- SbF3 (Fm-3m): GW (G₀W₀@PBE) calculated band gap Eg 4.79 eV; vs experiment: SbF3 (Ama2): optical gap 4.3 eV (UV-vis-NIR absorption edge)
- Ga4STe3 (P3m1): PBE+D3 hole conductivity effective mass (directional harmonic mean) 0.354 m0, Voigt–Reuss–Hill shear modulus 15.18 GPa, Hill-averaged Young's modulus 38.23 GPa, second-order elastic constant C11 72.27 GPa, second-order elastic constant C12 20.01 GPa
- RuTi (P4/nmm), on the lattice of TiCu: PBE mean density of states in a window of roughly ±0.2 eV centred on EF 0.807 states/eV per atom, avg. Fermi velocity vF 3.294 10⁵ m/s
- Al2GaInSb4 (Pmm2): revPBE volume 32.6 Å3/atom
- L12 Cu3Au (Pm-3m), on the lattice of Co3Au: EAM (force field) incompressibility 106 GPa; vs experiment: unstrained Cu3Au (Pm-3m): bulk modulus 152 GPa
- Hg2La (P6/mmm), on the lattice of LaGa2: LDA (remark: without LO-TO splitting) maximum zone-center phonon frequency (no LO-TO splitting) 261 cm^-1
- HfN4Sn2 (Pm), on the lattice of GeSn2N4: HSE06@PBE calculated smallest direct gap 2.058 eV
- MoN (I4/mmm): optB86b-vdW (remark: doubtful: it includes the strain energy of another functional's geometry) relative energy E_rel vs. the NiAs-type polymorph 286.7 meV atom⁻¹
- AlAsGaP (R3m): r2SCAN volume 21.6 Å3/atom
- Al2CaHfO6 (Imm2): PBE electron band mass 1.16 m0
- IrO8Ru3 (Cmmm), -1% biaxial strain in the (010) plane: r2SCAN unit cell dimension a 6.376 Å, unit cell dimension b 6.283 Å, unit-cell edge length c 6.201 Å, D_calc 8.334 g/cm3, average nearest-neighbor distance ⟨dNN⟩ 1.936 Å, smallest first-neighbour distance of oxygen 1.920 Å
- Al2GaInO6 (Cm): PBE+D3(BJ) electron band mass 0.31 m0
- Sr5V3Fe2O15 (P-3m1): r2SCAN magnetic moment per atom 0.36 μB per atom
- Mo3NbS8 (P-6m2): LDA mean density of states in a window of roughly ±0.4 eV centred on EF 0.190 states/eV per atom
- AlNbO4 (Pbcn), +1.2% biaxial strain in the (001) plane: r2SCAN volume 10.2 Å3/atom
- Al2O3 (R3m), -2% biaxial strain in the (0001) plane: rigid-ion Morse (force field) softest optical mode frequency at q = 0 (negative if unstable) 146.9 cm^-1
- Ag (Fm-3m): RPBE incompressibility 73 GPa; vs experiment: bulk modulus 101 GPa
- B1 CaSe: r2SCAN calculated smallest direct gap 3.479 eV; vs experiment: smallest direct gap 4.9 eV
- Al2LuO6Y (R32), +1% biaxial strain in the (10-10) plane: PBEsol (remark: doubtful: the cells may differ in a second way, such as a distortion that only some of them made, so their differences needn't come from the stated change) volume 10.1 Å3/atom
- Lu2PBi (R-3m): SCAN mean density of states in a window of roughly ±0.2 eV centred on EF 0.278 states/eV per atom, avg. Fermi velocity vF 6.053 10⁵ m/s
- PbSnCl6 (Pmma): r2SCAN (remark: doubtful: it includes the strain energy of another functional's geometry) heat of formation -0.91 eV per atom
- Al4P3Sb (Cm), on the lattice of Ga4P3Sb: PET-OMat-S (machine-learned potential) (remark: without LO-TO splitting) maximum zone-center phonon frequency (no LO-TO splitting) 423 cm^-1
- MnNiP (P-62m), +0.8% biaxial strain in the (11-20) plane: PBE mean density of states in a window of roughly ±0.2 eV centred on EF 0.603 states/eV per atom, spin polarisation of the electronic states near the Fermi level -50.59 %, largest on-site spin moment 2.638 μ_B
- AlGa2InO6 (Cm), +1.6% biaxial strain in the (001) plane, other dimensions held: PBE+D4 (remark: doubtful) hole conductivity effective mass (directional harmonic mean) 7.356 m0
- LaSi2 (I4/mmm): LDA volume 24.0 Å3/atom
- Li2CaMgP2O8 (P-3): PBE (remark: without LO-TO splitting) maximum zone-center phonon frequency (no LO-TO splitting) 1072 cm^-1
- CdCl2-type NiCl2 (R-3m): LDA (remark: without LO-TO splitting) maximum zone-center phonon frequency (no LO-TO splitting) 281 cm^-1
- fluorite-type CoSi2 (Fm-3m), +2.4% biaxial strain in the (001) plane: PBE (remark: without LO-TO splitting) maximum zone-center phonon frequency (no LO-TO splitting) 352 cm^-1
- SmOCl (P4/nmm), +1.6% biaxial strain in the (110) plane, other dimensions held: PBEsol average nearest-neighbor distance ⟨dNN⟩ 2.555 Å, smallest first-neighbour distance of samarium 2.294 Å, longest Sm–X distance (X = first-shell neighbor) 2.294 Å
- C2GaMgP2 (Pmm2): PET-OMAD-S (machine-learned potential) (remark: without LO-TO splitting) maximum zone-center phonon frequency (no LO-TO splitting) 1181 cm^-1
- Al5CoCu (Cm), +1% biaxial strain in the (010) plane, other dimensions held: PBEsol mean density of states in a window of roughly ±0.2 eV centred on EF 0.451 states/eV per atom, E_strain 1.649 meV atom⁻¹, mean biaxial stress (tension positive) 2.148 GPa
- ClPZn2 (P3m1): LDA heat of formation -0.40 eV per atom